DD-r²SCANH predicts that the neutral O self-interstitial in rhombohedral Ba₂BiTaO₆ (40 atoms/cell) has a calculated maximum gap around the Fermi energy of 4.797 eV and a calculated energy gap between occupied and unoccupied states of 4.797 eV. In the lab, Ba2BiTaO6 (R-3) shows a band gap of 3.2 eV (film, 40 nm, optical absorption).
HSE gives Ga substituting for B (site 5 of 5) in MgB₇ (magnesium heptaboride) [Imma] (1/56 substitution) a calculated maximum gap around the Fermi energy of 1.881 eV and a calculated energy gap between occupied and unoccupied states of 1.881 eV. Experiment gives undoped MgB7 (Imma) a band gap of 1.9 eV (single crystal, UV-vis spectroscopy).
HSE predicts that a neutral vacant Se site in ordered Mg₀.₅Cd₀.₅S₀.₇₅Se₀.₂₅ [R3m] (32 atoms/cell) has a calculated maximum gap around the Fermi energy of 1.934 eV and a calculated energy gap between occupied and unoccupied states of 1.934 eV.
r²SCAN+rVV10 predicts that W substituting for Ga in corundum-type gallium sesquioxide (1/16 substitution) has a calculated maximum gap around the Fermi energy of 3.411 eV and a calculated energy gap between occupied and unoccupied states of 0.000 eV. When undoped Ga2O3 (α, corundum, R-3c) is measured, the band gap is 5.1 eV.
HSEsol gives Se substituting for Te (site 5 of 7) in magnesium cadmium mercury telluride (Mg₂CdHg₄Te₇) [Cm] (1/21 substitution) a calculated maximum gap around the Fermi energy of 0.485 eV and a calculated energy gap between occupied and unoccupied states of 0.485 eV.
LC-ωPBE predicts that neutral Fr on the Rb site in francium rubidium antimonide (FrRbSb₃) [Fmmm] (30 atoms/cell) has a calculated maximum gap around the Fermi energy of 3.824 eV and a calculated energy gap between occupied and unoccupied states of 3.824 eV.
r²SCAN+rVV10 predicts that Be substituting for Mg in magnesium palladium fluoride (MgPdF₆) [R-3] (1/4 substitution) has a calculated maximum gap around the Fermi energy of 2.246 eV and a calculated energy gap between occupied and unoccupied states of 2.246 eV.
r²SCAN+D3(BJ)-ATM gives Ta substituting for Th in rubidium lithium thorium oxide (Rb₂Li₂ThO₄) [C2/m] (with 25% tantalum) (remark: doubtful) a calculated maximum gap around the Fermi energy of 3.694 eV and a calculated energy gap between occupied and unoccupied states of 0.136 eV.